Simulation summary

Compound	Space group	Case	Functional	Remark	Result	lab value
Fe2Ga2O5	P-3m1	spins alternating (11-20) planes	PBEsol+SOC	-	net moment 0.0 μB per atom	-
Ba₂AsH	No. 129	-	DFT (PBEsol)	-	bulk modulus 36 GPa	-
Sc₃Cu₂Li	No. 123	on the lattice of Sc3Cu2Zn	DFT-LDA	-	calculated band gap 0.0 eV	-
SiGe₃	No. 156	-1.5% biaxial strain in the (0001) plane	DFT-LDA	-	volume 21 Å³ per atom	-
TiNb₂WCo₂	No. 107	+3% biaxial strain in the (001) plane	HISS	-	density of states within about 0.4 eV of the Fermi level 0.601 states/eV per atom; energy relative to the unstrained cell 39.01 meV/atom; mean in-plane stress, positive in tension 13.65 GPa	-
BiNiO3	Imma	-	DFT (r2SCAN)	-	volume 11 Å³ per atom	-
VRuCoSi₃	No. 25	-	OFR2	doubtful: it includes the strain energy of another functional's geometry	energy of formation -0.4 eV per atom	-
Co5Ir	P4/mmm	-	HLE17	-	net moment 1.6 μB per atom	-
MnCo₂InN	No. 123	+1.6% uniaxial strain along [001]	DFT (PBEsol)	-	lattice constant a 3.823 Å; lattice constant c 3.861 Å; density 8.877 g/cm³; mean distance to the nearest neighbour 2.074 Å; shortest distance from N to its first shell of neighbours 1.911 Å; longest distance from N to its first shell of neighbours 1.930 Å	-
Cu2Bi2TiO4SeS	Cmcm	-	DFT (r2SCAN)	-	density 7.854 g/cm³; mean distance to the nearest neighbour 2.197 Å; lattice constant a 5.269 Å; lattice constant b 23.42 Å; lattice constant c 5.264 Å; mean distance from the Ti site to its 8 nearest neighbours 2.237 Å	-
CaSrPBr	No. 160	-	hybrid DFT (HSE06)	-	calculated band gap 2.4 eV	-
Mg₄Zn₃O₇	No. 160	-	DFT (r2SCAN)	-	energy of formation -2.4 eV per atom	-
P	No. 205	-	rev-vdW-DF2	-	volume 33 Å³ per atom	P (Cmce): volume 19.03 Å³/atom (293 K, diffraction)
Hf₂Al₂C	No. 166	-	DFT (r2SCAN)	-	lowest optical phonon at the zone centre (negative if imaginary) 101.1 cm⁻¹	-
MoCr2C	Cmcm	+1.5% uniaxial strain along [100]	TM	-	calculated band gap 0.0 eV	-
SrPb₂Te₃	No. 164	on the lattice of SrSn2Te3	DFT (PBEsol)	-	elastic Debye temperature 192.0 K	-
oxide argyrodite Li₆PO₅Br	-	+1.5% biaxial strain in the (001) plane	SevenNet-0 (machine-learned potential)	-	volume 12 Å³ per atom	-
NbMn₃Te₄	No. 215	-	DFT-LDA	-	density of states within about 0.2 eV of the Fermi level 1.062 states/eV per atom; spin polarisation near the Fermi level -39.15 %; largest spin moment on one atom 3.512 μB	-
CClN	No. 107	at 4.5 GPa	r2SCAN+D3(BJ)	-	hole mass (harmonic mean over directions) 1.119 m_e	-
Mg₂InO₄	No. 139	-	DFT (PBEsol)	-	density of states within about 0.2 eV of the Fermi level 0.864 states/eV per atom	-
Pd10Au2SeS	I4/mmm	-1% uniaxial strain along [001]	DFT (r2SCAN)	-	mean transverse strain 0.390 %	-
CdZnS₂	No. 156	+1% biaxial strain in the (0001) plane	GLLB-SC	-	calculated smallest direct gap 2.715 eV	-
TiPtS₂Se₂	No. 164	-	rVV10	without LO-TO splitting	top optical phonon 318 cm⁻¹	-
InBPSb	No. 17	-	DFT (r2SCAN)	-	energy of formation 0.2 eV per atom	-